Calculated properties

r2SCAN, Reuss's bound at 300 K run on BeAl2O4 [Pnma] finished: bulk modulus = 226 GPa [observed: bulk modulus = 242 GPa (olivine, single crystal, 300 K, isothermal, K' fixed at 4, natural sample, high-pressure X-ray diffraction)]
PBE+D3 run on vacancy-ordered double perovskite cesium hexabromostannate finished: formation energy = -1.29 eV per atom
GGA-PBEsol run on Th3P4-type Nd3Te4 finished: volume = 29.5 Å³ per atom [observed: volume = 29.95 Å³/atom (diffraction)]
rVV10 run on lawrencite (ferrous chloride) finished: formation energy = -0.89 eV per atom [observed: formation enthalpy = -341.79 kJ/mol (298.15 K)]
revPBE+D3 run on rynersonite (calcium metatantalate) finished: volume = 12.5 Å³ per atom [observed: volume = 12.41 Å³/atom (diffraction)]
DFT-LDA run on Li2Pd3B [P4_332] finished: lattice constant a = 6.661 Å [observed: a = 6.7 Å (polycrystal, electron diffraction)]
PBE0 run on CaCuP2O7 [P21/c] finished: lattice constant a = 5.244 Å, lattice constant b = 8.075 Å, lattice constant c = 13.337 Å, cell angle β = 111.10 degrees
r2SCAN+D4 run on thorium(IV) nitride [R-3m] finished: volume = 16.9 Å³ per atom [observed: volume = 16.96 Å³/atom (diffraction)]